First-principles data

According to r2SCAN, a random alloy of Zr0.75Hf0.25CuSi2 in P4/nmm has a V/N of 15.4 A^3/atom.
According to r2SCAN+U, a random alloy of LuNi0.75Cr0.25O3 in P21/c has a V/N of 10.5 A^3/atom.
At the r2SCAN level, a configurationally random alloy of Lu1.792Sc0.208O3 in Ia-3 shows a V/N of 13.7 A^3/atom.
According to r2SCAN, a configurationally random alloy of La0.75Gd1.25CuO4 in I4/mmm has a V/N of 13.4 A^3/atom.
According to r2SCAN, Pd7Se4 in P2_12_12 has a V/N of 17.6 A^3/atom.
At the r2SCAN level, a random alloy of Mn0.5Zn0.5Ni in Pm-3m shows a V/N of 12.0 A^3/atom.
According to r2SCAN, a random alloy of Ge2.222Si0.778N4 in P63/m has a V/N of 11.8 A^3/atom.
At the r2SCAN level, a random alloy of Cu2Cd0.5Co0.5SnS4 in I-42m shows a V/N of 20.3 A^3/atom.
According to r2SCAN, CdZnSi2As4 in I-4 has a V/N of 22.7 A^3/atom.
According to r2SCAN+rVV10, a random alloy of AgInTeS in I-42d has a V/N of 28.4 A^3/atom.
According to r2SCAN, a random alloy of Ti1.5Ta1.5Ge in I-4 has a V/N of 16.9 A^3/atom.
At the r2SCAN level, a random alloy of Cr0.5Ta0.5B2 in P6/mmm shows a V/N of 8.6 A^3/atom.
At the r2SCAN+rVV10 level, Sb8Se3S9 in P-1 shows a V/N of 25.4 A^3/atom.
According to r2SCAN, ordered Mg0.25Zn0.75Se in I-42m has a V/N of 23.6 A^3/atom.
According to r2SCAN+U, a random alloy of Ni0.125Zn0.875WO4 in P2/c has a V/N of 10.9 A^3/atom.
According to r2SCAN+U, a configurationally random alloy of CaTi0.5V0.5O3 in Pnma has a V/N of 11.0 A^3/atom.
At the r2SCAN+rVV10 level, LiSrScTe3 in P2_1/m shows a V/N of 29.1 A^3/atom.
At the r2SCAN+rVV10 level, C12H12Eu2O16 in P-1 shows a V/N of 10.2 A^3/atom. When it is measured, the volume is 10.53 Å³/atom (296 K, diffraction).
According to r2SCAN, a configurationally random alloy of Nb1.5Ta1.5Sn in Pm-3n has a V/N of 18.6 A^3/atom.
At the r2SCAN+U level, Ba4Mn3O10 in Cmce shows a V/N of 14.1 A^3/atom.
At the r2SCAN level, a configurationally random alloy of FeRh0.5Si0.5 in Pm-3m (remark: The cell didn't keep the structure that is given, since its atoms moved up to 1.6 Å from their sites and it was strained by 10%, so its values are those of a distorted form) shows a V/N of 12.7 A^3/atom.
At the r2SCAN level, a configurationally random alloy of Cu2ZnSi0.125Ge0.875S4 in Pmn2_1 shows a V/N of 18.5 A^3/atom.
At the r2SCAN+rVV10 level, a random alloy of TiTeS in P-3m1 shows a V/N of 24.0 A^3/atom.
According to r2SCAN+rVV10, Ti2TeS3 in Pm has a V/N of 21.7 A^3/atom.
According to r2SCAN, a configurationally random alloy of Bi0.75La0.25VO4 in I4_1/amd has a V/N of 14.6 A^3/atom.
According to r2SCAN+rVV10, Ni2Te in P-3m1 has a V/N of 17.0 A^3/atom.
According to r2SCAN, ThPt2Si2 in P4/nmm has a V/N of 17.9 A^3/atom.
At the r2SCAN+U level, BaFe2(SeO3)4 in P2/c shows a V/N of 14.9 A^3/atom. In experiments on BaFe2(SeO3)4 (P2/c), the volume is 14.66 Å³/atom (diffraction).
At the r2SCAN level, TiMo2AlC2 MAX phase shows a V/N of 12.1 A^3/atom.
According to r2SCAN+rVV10, AsP in C2/m has a V/N of 19.2 A^3/atom.
At the r2SCAN+rVV10 level, SnSO4 in P-1 shows a V/N of 14.0 A^3/atom. In the lab, SnSO4 (Pnma) shows a volume of 13.87 Å³/atom (diffraction).
According to r2SCAN, a random alloy of Ni3Si0.25Ga0.75 in Pm-3m has a V/N of 10.9 A^3/atom.